Calculated properties

AFQMC on cohesion (with the RPA's size correction) gives alpha-AlF3 (R-3c) an atomisation energy per atom calculated with AFQMC of 5.43 eV per atom and a relative correlation contribution to the cohesive energy of 23 %. Measurements on it find a cohesive energy of 5.35 eV per atom (heats of formation).

r2SCAN gives orthorhombic Cu3AsS4 a shear elastic modulus of 37 GPa and a Young's modulus of elasticity of 96 GPa. Experimentally, Cu3AsS4 (phase not stated) has a shear modulus of 47.5 GPa (298 K, ultrasound) and a Young's modulus of 132 GPa (298 K).

r2SCAN gives the (101) face of Zn2GeS4 (I-42m) an E_surf of 0.38 J/m^2.

r2SCAN gives the (110) face of ruthenium boride RuB4 (Pmmn) an E_surf of 1.90 J/m^2.

r2SCAN+rVV10 gives SiTe (Cmc21) a net spin moment of 0.00 μB/atom.

r2SCAN gives Li3AlH6 (R-3) a D_calc of 1.03 g cm⁻³ and an E_coh of 2.57 eV per atom. As measured, it has a density of 1.02 g/cm³.

HSE06 gives CsBiO2 (C2/c) a calculated smallest valence-to-conduction band separation at the same k-point of 3.40 eV.

r2SCAN+rVV10 predicts that the (311) face of cesium molybdenum iodide Cs2MoI6 (Fm-3m) has an E_surf of 0.25 J/m^2.

PBEsol predicts that the tin telluride SnTe5 (P2/m) has a shear elastic modulus of 12 GPa and a Young's modulus of elasticity of 33 GPa.

r2SCAN gives L10 MnIr a largest atomic magnetic moment of 3.42 μ_B, a volume magnetization μ0M of 0.00 T, an unsigned degree of spin polarisation at EF of 0.00 % and an energy of the lowest non-ferromagnetic order relative to the ferromagnetic state of -185 meV per magnetic atom.

G0W0@r2SCAN (with r2SCAN's spin-orbit coupling added) predicts that the sodium tungsten oxide Na2W2O7 (Cmc21) has a calculated Eg^dir (G0W0+SOC) of 4.14 eV and a calculated difference between the direct and fundamental band gaps (G0W0+SOC) of 0.23 eV.

HSE06+D3 predicts that Tl2B2Se7 (C2/c) has a calculated smallest valence-to-conduction band separation at the same k-point of 2.13 eV, a D_calc of 5.82 g cm⁻³ and a decomposition energy ΔEd (compound minus competing phases) of 1 meV per atom.

r2SCAN predicts that Nb3Fe20B6 (Fm-3m) has a net spin moment of 1.48 μB/atom.

r2SCAN+DMFT at 600 K with a fixed double counting predicts that YCoGa3Ge (I4/mmm) (double counting: fixed, bands: r2scan, kelvin: 600) has a proportion of states on the magnetic ions at the poorer edge of the DMFT band gap, defined as 0 if the gap is absent or set by a broad band of 0.00 %.

r2SCAN predicts that the titanium nickel silicide Ti2NiSi2 (C2/m) has a bulk modulus B0 of 171 GPa.

r2SCAN predicts that the zinc gallium sulfide ZnGa2S4 (P-42m) has a net spin moment of 0.00 μB/atom.

r2SCAN predicts that intermetallic RuRh (P-6m2) has an atomic volume of 13.6 Å³ per atom.

r2SCAN+rVV10 gives delafossite CuInO2 a bulk modulus B0 of 144 GPa.

r2SCAN predicts that the (11-20) face of intermetallic HfTi2MnCo8 (R3m) has an E_surf of 2.57 J/m^2.

HSE06 predicts that BeZnSi2P4 (I-4) has a calculated smallest valence-to-conduction band separation at the same k-point of 1.95 eV.

r2SCAN gives the potassium zinc phosphide KZnP (P63/mmc) an atomic volume of 24.2 Å³ per atom. Experimentally, KZnP (P63/mmc) has a volume of 24.48 Å³/atom (diffraction).

r2SCAN+U+rVV10 gives Cs6Na2MnW6O24·12H2O (R-3m) a formation energy from the elements of -1.70 eV per atom.

r2SCAN predicts that the scandium selenide Sc2Se3 (Fddd) has a formation energy from the elements of -1.97 eV per atom.

DD-r2SCANH with spin-orbit coupling predicts that KGe3As3 (Pnma) has a calculated band gap of 1.30 eV.